Computed values

WN2 (space group Fd-3m, cubic) (under uniaxial strain of +3% in the [001] direction) was studied in DFT-PBE, where its cell volume per atom equals 26 Å^3/atom. In experiments on unstrained WN2 (R-3m), the volume is 13.18 Å³/atom (diffraction).
Within PET-OMat-S (machine-learned potential), CoV2 (space group Fm-3m) is found to have a minimum optical phonon frequency ω_min at the Γ point (imaginary modes negative) of 205.4 cm^-1.
Within MACE-MPA-0 (machine-learned potential), CaMg4Y (space group F-43m) is found to have a minimum optical phonon frequency ω_min at the Γ point (imaginary modes negative) of 102.0 cm^-1.
Within DFT-PBE, YPb3 (space group Pm-3m, cubic) (at a pressure of 10 GPa) (remark: without LO-TO splitting) is found to have a maximum zone-center phonon frequency (no LO-TO splitting) of 152 cm^-1.
Within LAK, HfTiN2 (space group C2/m, monoclinic) (remark: doubtful: it includes the strain energy of another functional's geometry) is found to have a heat of formation of -1.8 eV atom⁻¹.
Bi2FeAlO6 (space group R3, rhombohedral) (under uniaxial strain of +2% in the [0001] direction) was studied in SCAN, where its maximum atom-resolved spin moment equals 4.063 μB.
CuCrO2 (space group C2/m, monoclinic) (under biaxial strain of -0.5% in the (001) plane) was studied in DFT-PBEsol, where its longest Cu bond length in the first coordination shell equals 1.841 Å and its ε⊥ (normal to the (001) plane) equals 0.308 %.
PbCdSSe (space group P-6m2, hexagonal) was studied in PET-OMAD-S+D3(BJ) (machine-learned potential) (remark: without LO-TO splitting), where its maximum zone-center phonon frequency (no LO-TO splitting) equals 239 cm^-1.
Cu3Ge (space group P-6m2, hexagonal) (under biaxial strain of -1.5% in the (0001) plane) was studied in DFT-PBEsol, where its average DOS within approximately ±0.2 eV of the Fermi level equals 0.286 states/eV per atom, its Fermi-surface average of vF equals 10.13 10⁵ m/s and its ⟨σ∥⟩ (tension positive) equals -3.678 GPa.
Cs2ScTlCl6 (space group Fm-3m, cubic) (under biaxial strain of +0.8% in the (001) plane) was studied in DFT (LDA), where its electron effective mass m* equals 1.28 m0.
Within GFN1-xTB (tight binding), Ti4FeS8 (space group C2/m) (at 5 GPa) (remark: doubtful: it relaxed to a cell whose proportions differ from the given one's by over 8%) is found to have a cell volume per atom of 15 Å^3/atom. In experiments on Ti4FeS8 (C2/m) at ambient pressure, the volume is 17.82 Å³/atom (diffraction).
Within hybrid DFT (HSE06), a nanosheet of MoTe2 (ε_biax = +6% in plane) is found to have a calculated energy band gap of 1.0 eV.
BiSb3Te6 (space group R3m, rhombohedral) was studied in PBE+D3(BJ), where its heat of formation equals -0.2 eV atom⁻¹.
Within DFT (LDA), PbF4 (space group I4/mmm, tetragonal) (at a pressure of 8 GPa) is found to have a calculated lowest direct band-gap energy E_dir of 1.966 eV.
Within GFN1-xTB (tight binding), TaSi3C4 (space group P3m1, trigonal) is found to have an average DOS within approximately ±0.4 eV of the Fermi level of 0.267 states/eV per atom.
TiO2 (space group P3_221, trigonal) (under biaxial strain of +2.4% in the (11-20) plane) was studied in GFN1-xTB (tight binding), where its cell volume per atom equals 17 Å^3/atom. Experiment gives unstrained TiO2 (P42/mnm) a volume of 10.39 Å³/atom (diffraction).
GaAlN2 (space group Cm, monoclinic) (Cm ordering, 56% unlike pairs) was studied in hybrid DFT (HSE06), where its calculated energy band gap equals 4.1 eV.
Within DFT (r2SCAN), B3AlN3As (space group P3m1, trigonal) is found to have an average DOS within approximately ±0.4 eV of the Fermi level of 0.097 states/eV per atom.
CsRbPb2Br6 (space group P4/mmm, tetragonal) was studied in DFT-PBE, where its heat of formation equals -1.5 eV atom⁻¹.
Within PBE+D3(BJ), gray As (space group R-3m) (at 2 GPa, started as R-3m) is found to have a cell volume per atom of 20 Å^3/atom. Measurements on As (R-3m) at ambient pressure find a volume of 21.30 Å³/atom (4 K, diffraction).
Sn3Ge3N8 (space group Pm, monoclinic) (under biaxial strain of +2.25% in the (001) plane) was studied in DFT (LDA), where its electron effective mass m* equals 0.15 m0.
HfTiO4 (space group C2/m) (C2/m order with 25% unlike pairs) was studied in DFT-PBE, where its lattice constant a equals 10.96 Å, its unit cell dimension b equals 3.966 Å, its lattice parameter c equals 7.751 Å, its density ρ equals 6.110 g/cm^3, its mean nearest-neighbour distance equals 1.960 Å and its β (conventional cell) equals 110.5 degrees. Experimentally, HfTiO4 (Pbcn) has a density of 7.21 g/cm³.
Nb4MnC2S4 (space group P2/m, monoclinic) (under uniaxial strain of +3% in the [100] direction) was studied in DFT (LDA), where its average DOS within approximately ±0.4 eV of the Fermi level equals 0.470 states/eV per atom, its spin polarisation of the electronic states near the Fermi level equals -14.58 % and its maximum atom-resolved spin moment equals 1.500 μB.
CoCu2Al (space group Immm, orthorhombic) (+1.5% (001) biaxial strain, out-of-plane dimension fixed) was studied in DFT-PBEsol, where its calculated energy band gap equals 0.0 eV.